DFT results

formula, symmetry, system, method, remark, result, experimental value
Zr3S2Se3Te, P3m1, -, LDA (VWN), -, average DOS within approximately ±0.2 eV of the Fermi level 0.202 states/eV per atom, -
CoIrGe2, Pmn21, "uniaxial [010] strain of +2%, laterally clamped", hybrid DFT (HSE06), doubtful: it relaxed to a cell whose proportions differ from the given one's by over 8%, theoretical bandgap 0.0 eV, -
SeOF2, Pca21, at 8 GPa, r2SCAN0, -, "theoretical direct gap E_g,dir 5.821 eV", -
rock-salt InSe, -, -, rVV10, -, theoretical bandgap 0.0 eV, InSe (phase not stated): band gap = 1.3 eV (300 K)
Cu2ZnSnSe4, P-42m, -, hybrid DFT (HSE06), -, enthalpy of formation -0.5 eV/atom, Cu2ZnSnSe4 (I-4): formation enthalpy = -392 kJ/mol (calorimetry of direct synthesis from the elements)
Ga2Al2As3Bi, Fmm2, -, DFT (r2SCAN), without LO-TO splitting, highest Γ-point phonon frequency 357 1/cm, -
GaAl3N3Sb, P3m1, -, LDA (VWN), -, average DOS within approximately ±0.2 eV of the Fermi level 0.145 states/eV per atom, -
CaTa2O6, C2/m, -, DFT (PBEsol), -, compression modulus 104 GPa, -
Mg5Pt3, Cmmm, -, HISS, doubtful: it relaxed to a cell whose proportions differ from the given one's by over 8%, cell volume per atom 17 Å3/atom, -
wakefieldite (YVO4), -, -3% biaxial strain parallel to (001), hybrid DFT (HSE06), -, "theoretical direct gap E_g,dir 4.469 eV", "unstrained YVO4 (zircon, I41/amd): band gap = 3.8 eV (single crystal, optical absorption and reflectance)"
TiZrC, P3m1, -, GAM, -, cell volume per atom 15 Å3/atom, -
InGa5Se5S, Cm, -, r2SCAN+D3(BJ), -, min. Se–1NN distance 2.449 Å; distance from Se to its farthest first-shell neighbor 2.636 Å, -
CsH2N, Cm, "(100)-plane biaxial strain: +2%, cell clamped out of plane", DD-PBE0, -, theoretical bandgap 4.9 eV, -
SrHfNbVO8, Cm, -, DFT (PBEsol), -, cell volume per atom 16 Å3/atom, -
GeTe3, P4/mmm, -, DFT (PBEsol), doubtful, average DOS within approximately ±0.2 eV of the Fermi level 0.408 states/eV per atom; mean magnitude of the group velocity on the Fermi surface 10.73 10⁵ m/s, -
SnCd4Se5, I-4, +3% biaxial strain parallel to (001), DFT (r2SCAN), -, cell volume per atom 31 Å3/atom, -
VIrGe, F-43m, -, DFT (PBEsol), doubtful: the gap is so narrow that the bands may be inverted, directionally averaged hole effective mass (harmonic mean) 0.871 m₀, -
Mg4CdZnO6, Pm, -, DFT (r2SCAN), -, enthalpy of formation -2.3 eV/atom, -
CdSe, Pmmn, -, DFT (PBEsol), without LO-TO splitting, highest Γ-point phonon frequency 210 1/cm, -
WTiZrSnS8, P-1, -, DFT (PBEsol), -, minimum optical phonon frequency ω_min at the Γ point (imaginary modes negative) 45.82 1/cm, -
RuCoPbO6, P312, -, DFT (r2SCAN), -, cell volume per atom 12 Å3/atom, -
HgZnSe2, Cm, -, Stillinger-Weber (force field), -, minimum optical phonon frequency ω_min at the Γ point (imaginary modes negative) 50.95 1/cm, -
MgSi, P21/m, -, DFT (PBEsol), -, bulk resistivity at room temperature 18 μΩ-cm, -
ZnSc2SnN4, I-4, -, DFT (r2SCAN), without LO-TO splitting, highest Γ-point phonon frequency 638 1/cm, -
CdZn5Se6, R3m, -, DFT (r2SCAN), -, "theoretical direct gap E_g,dir 1.439 eV", "CdZn5Se6 (alloy, F-43m): band gap = 2.43 eV (295 K, free-exciton photoluminescence)"
Y3AlAs4, R3m, -, WC, -, theoretical bandgap 1.3 eV, -
K2CdGeS4, C2, in the unit cell of K2CdSnS4, DFT (r2SCAN), without LO-TO splitting, highest Γ-point phonon frequency 371 1/cm, -
Sc2TiRh3, P4/mmm, -, r2SCAN+SOC, -, enthalpy of formation -1.0 eV/atom, -
Si7C, P-4m2, at 10 GPa, GFN1-xTB (tight binding), -, average DOS within approximately ±0.2 eV of the Fermi level 0.048 states/eV per atom, -
MgHfIrAl, F-43m, -, PBEsol+D3(BJ)-ATM, -, C44 124.0 GPa; ν_VRH 0.304; longitudinal sound speed in the polycrystalline material 4.880 km s⁻¹; v_t (polycrystal) 2.589 km s⁻¹; Debye temperature from elastic wave velocities 343.9 K, -
HgZn3SeTe3, Amm2, -, MS0, -, directionally averaged hole effective mass (harmonic mean) 0.131 m₀, -
RaSrSeTe, R3m, -, DFT (r2SCAN), -, cell volume per atom 39 Å3/atom, -